crystal & symmetry & case & theory & result & experiment \\
\hline
CsTe3YZn & Cmcm & - & HSE06+D3 & atomic volume 33.6 A^3/atom & volume 35.46 Å³/atom (153 K, diffraction) \\
AgAsSe & Pnma & (011) surface & r2SCAN+rVV10 & work function 5.30 eV & - \\
CrGa20O48Y11 & C2 & - & r2SCANh & computed bandgap 3.86 eV & - \\
CsPt3In2Ga2 & P4mm & (001) surface & r2SCAN+rVV10 & E_surf 0.45 J m⁻² & - \\
Co2Ga4Ni5Sb4 & R-3m & - & r2SCAN+rVV10 & G-modulus 68 GPa; E 177 GPa & - \\
Ir3LaNi2 & P6/mmm & (21-31) surface plane, no spin & r2SCAN & work function 4.24 eV & - \\
Ni3Pd13 & Amm2 & (111) surface plane & RPBE & Ead of H using RPBE -0.39 eV; Ead of S using RPBE -1.63 eV; RPBE adsorption energy of H relative to that of S 1.25 eV & - \\
GaInN2 & P-4m2 & start: r²SCAN & GW (G0W0@r2SCAN) & computed bandgap 1.10 eV & In0.5Ga0.5N (alloy, wurtzite, P63mc): band gap 1.75 eV (film, 295 K, optical absorption) \\